formula	space group	case	method	remark	result	experiment
LaThBe4B4	P4/mmm	-	r2SCAN	-	net magnetic moment μ 0.00 μB per atom	-
tetragonal VLiN2	I-42d	-	HSE06	-	calculated minimum direct band gap 2.74 eV; ρ 3.21 g/cm³	-
monoclinic LuCaC4	C2/m	-	r2SCAN	-	minimum ħω_p over polarizations 3.17 eV	-
orthorhombic Ag2Te3	P21212	-	r2SCAN+rVV10	-	ρ 7.08 g/cm³; energy above the lowest-energy combination of other phases 24 meV/atom; E_coh 2.80 eV atom⁻¹	-
orthorhombic TlPdCsAs2	Cmcm	start: r²SCAN	G0W0 from r2SCAN	-	min. E_g^dir (G0W0, r2SCAN start) 1.14 eV; ΔE_g (direct minus fundamental, G0W0 from r²SCAN) 0.17 eV	-
A15 SnZr3	Pm-3n	-	a learned potential, quasi-harmonic to first order, on a structure that the potential relaxed and DFT didn't	-	axial thermal expansivity (1/c)(dc/dT) at room temperature from an ML potential 9.9 ppm/K	-
hexagonal ReKP2	P63/mmc	-	r2SCAN+rVV10 with independent particles and G0W0's gap, at long wavelengths	-	IPA birefringence Δn(0) in the static limit 0.930; n(0) (IPA) 3.57	-
tetragonal In2CsSb2	I4/mmm	-	r2SCAN+rVV10	-	ρ 5.46 g/cm³; E_coh 2.73 eV atom⁻¹; electronic density of states at the Fermi level N(E_F) 0.156 per eV per atom	-
GaSbSe	P3m1	-	r2SCAN+rVV10	-	electron effective mass m* 0.12 mₑ	-
cubic WZn3N4	P-43m	-	a calculation of effective masses (r2SCAN on LDA's structure, without spin-orbit coupling)	-	electron effective mass in the lightest direction 0.92 mₑ; effective electron mass m_n* in the direction of largest mass 0.92 mₑ; electron DOS mass 1.84 mₑ; energy of the next band above the CBM at the same k-point, relative to the CBM 0.00 eV; minimum energy separation to the next conduction band for states near the CBM 0.00 eV; ⟨m_h*⟩ 1.14 mₑ	-
B2 PdZr	Pm-3m	-	PBE	-	volume per atom 18.8 Å^3/atom	-
trigonal PdK2C2	P-3m1	-	an independent-particle absorption spectrum (r2SCAN+rVV10, shifted to HSE06's gap)	-	589 nm birefringence 1.366; index of refraction at 589 nm 2.63; calculated energy of the absorption threshold above the fundamental gap 0.03 eV	-
monoclinic Cr2YSe4	C2/m	-	HSE06	-	formation energy -1.23 eV atom⁻¹	-
monoclinic lithium metaplumbate (Li2PbO3)	C2/c	-	r2SCAN	-	electron DOS mass 0.368 mₑ; electron effective mass in the lightest direction 0.332 mₑ; effective electron mass m_n* in the direction of largest mass 0.413 mₑ; energy of the next band above the CBM at the same k-point, relative to the CBM 3.90 eV; hole density-of-states effective mass 3.33 mₑ; effective hole mass m_h* along the direction of smallest mass 0.949 mₑ	-
(HF)(NF3)	P21	-	the Bethe-Salpeter equation for an X-ray absorption spectrum (on r2SCAN's bands)	-	N K-edge XANES first-peak cross section (BSE) 25.255 Mb	-
monoclinic NaAsSe2	C2/c	-	r2SCAN	-	energy above the lowest-energy combination of other phases 13 meV/atom	-
orthorhombic AgCs3Te2	Cmcm	element: Cs	PBEsol	-	lowest frequency of the zone-centre optic modes and the cell-doubling phonons, calculated with PBEsol -15 cm⁻¹	-
rhombohedral caesium lead fluoride	-	-	r2SCAN+rVV10	-	volume per atom 21.5 Å^3/atom	volume = 21.84 Å³/atom (diffraction)
rhombohedral zirconium silicon sulfide (ZrSiS)	R-3m	-	isotropic Eliashberg theory in PBEsol	-	superconducting transition temperature from isotropic Eliashberg theory 0.4 K	-
NiAs-type chromium monoselenide	-	-	r2SCAN+rVV10	-	net magnetic moment μ 2.00 μB per atom	-
rhombohedral stannous telluride (SnTe)	R-3m	-	HSE06 with spin-orbit coupling	-	E_g (HSE06+SOC) 0.00 eV; E_inv (HSE06, negative for inverted bands) -0.40 eV; HSE06 topological band gap 0.00 eV	-
tetragonal ThBiN	P4/nmm	wavelength: 1064, thickness: 10	r2SCAN, from the optical spectrum	-	plasma frequency of the Drude term 4.95 eV	-
cubic Tc2PaLu	Fm-3m	-	PBEsol	-	ρ 13.33 g/cm³; electronic density of states at the Fermi level N(E_F) 0.79 per eV per atom	-
Na3WN3	Cc	-	r2SCAN	without LO-TO splitting	highest optical phonon frequency at Γ 1001 cm⁻¹	-
Na3NbO4	P1	-	r2SCAN	-	net magnetic moment μ 0.00 μB per atom	-
NaMgCl3	R-3	-	PBEsol	-	net magnetic moment μ 0.00 μB per atom	-
monoclinic Nb3Ca4NaS12	P21/c	-	r2SCAN	-	energy above the lowest-energy combination of other phases 68 meV/atom	-
Li3MgPt2Ge2	P-4m2	-	r2SCAN	-	net magnetic moment μ 0.00 μB per atom	-
Ca2Au3	I4/mmm	-	r2SCAN	-	solar-weighted absorptance of a planar surface 39 %; −ε_1/ε_2 at 633 nm 0.19; spectral reflectance at 633 nm 61 %; visible light transmittance of a film 10 nm thick 30 %; polarised reflectance contrast ΔR at 633 nm 15 points; second-largest principal plasma energy ħω_p as a fraction of the largest 1	-
InGa3Se6	P1	-	r2SCAN	-	volume per atom 26.7 Å^3/atom	-
zinc-blende ZnS	F-43m	-	DD-RSH-CAM with spin-orbit coupling	-	calculated energy band gap 3.95 eV	band gap = 3.7 eV (zinc blende)
tetragonal HgCuSe2	P-4m2	-	isotropic Eliashberg theory in PBEsol	-	superconducting transition temperature from isotropic Eliashberg theory 0.9 K	-